Simulation summary

[BEEF-vdW] Mn2Mo3Pt2Ni3 in P4/mmm, #123, +2% biaxial strain in the (110) plane, other dimensions held: net magnetization = 0.80 μB per atom
[GGA-PBEsol] Co7Ni in P-6m2, #187: net magnetization = 1.46 μB per atom
[r²SCAN] Pt5PdCo6 in Immm, #71, +2.4% biaxial strain in the (001) plane: net magnetization = 1.23 μB per atom
[HSE] Mn2CoS2O4 in Cm, #8, +0.8% uniaxial strain along [010]: net magnetization = 0.58 μB per atom
[r²SCAN+rVV10] CaCo2Ge2 in I4/mmm, #139, on the lattice of CaCo2Sn2: net magnetization = 0.25 μB per atom
[r²SCAN+rVV10] TiPtCo2 in P21/m: net magnetization = 0.67 μB per atom
[DFT-LDA] V6AlSn in Pm-3, #200: net magnetization = 0.00 μB per atom
[GGA-PBEsol] ZrVSi in P-62m, #189, on the lattice of ZrTiSi: net magnetization = 0.19 μB per atom
[HSE] FeRuGa in P21/m, #11: net magnetization = 1.23 μB per atom
[HSE] Fe4CoNi15 in P4/mmm, #123, at 12 GPa: net magnetization = 1.39 μB per atom
[PBEsol+SOC] TaPdNi2 in P4/mmm, #123, on the lattice of TaFeNi2: net magnetization = 0.00 μB per atom
[PBEsol+SOC] WCo2Al in Fm-3m: net magnetization = 0.45 μB per atom
[GGA-PBEsol] Ti7FeN2 in Fm-3m (remark: not the ground state): net magnetization = 0.17 μB per atom
[DFT-LDA] VO2 in Fmm2, #42 (remark: doubtful: the cell isn't fully relaxed): net magnetization = 0.14 μB per atom
[OFR2] CrSi in Pm-3m, #221: net magnetization = 0.90 μB per atom
[MVS] bcc Fe in Im-3m, -2.4% uniaxial strain along [111]: net magnetization = 2.62 μB per atom; vs expt.: unstrained Fe (Im-3m): saturation moment per atom 2.22 μB (magnetization)
[HSE] Mg2CrTaN4 in P2/m, #10: net magnetization = 0.00 μB per atom
[optPBE-vdW] SrAg2IrF8 in P2/m, #10: net magnetization = 0.08 μB per atom
[r²SCAN] Sr2CoN2O8 in C2/m, #12, at 8 GPa (remark: doubtful: differences from other cells or methods may come from unequal k-meshes, smearings or other settings): net magnetization = 0.08 μB per atom
[LDA+U+SOC] Mn3WO6 in R-3, #148, -1% uniaxial strain along [11-20] (remark: not the ground state): net magnetization = 1.50 μB per atom
[HSE] KMoOsO6 in P312, #149: net magnetization = 0.33 μB per atom
[HISS] NbNiPt in Pma2: net magnetization = 0.44 μB per atom
[SCAN+rVV10] MgFe3O4 in Pm-3m, #221, spins up-up-down: net magnetization = 0.50 μB per atom
[vdW-DF-cx] MoAu8 in I4/mmm: net magnetization = 0.19 μB per atom
[r²SCAN] ZrCrAl6 in P4/mmm, #123: net magnetization = 0.29 μB per atom
[r²SCAN] RhCo3Ni2Ga6 in I4/mmm, #139, -3% biaxial strain in the (110) plane: net magnetization = 0.27 μB per atom
[r²SCAN] FeCoB2 in P21/m, P21/m order with 40% unlike pairs: net magnetization = 0.27 μB per atom
[r²SCAN] FeNiSi in P63/mmc, #194: net magnetization = 0.88 μB per atom
[GGA-PBEsol] Fe7InN2 in P4/mmm, #123: net magnetization = 1.23 μB per atom
[DFT-LDA] CrCl6 in P-31m, on the lattice of MoCl6: net magnetization = 0.01 μB per atom
[HSE] Zn7CuO8 in P4/mmm, +2% biaxial strain in the (110) plane, other dimensions held: net magnetization = 0.06 μB per atom
[GGA-PBEsol] BaCuTiH6 in F-43m, #216 (remark: doubtful: the cells may differ in a second way, such as a distortion that only some of them made, so their differences needn't come from the stated change): net magnetization = 0.12 μB per atom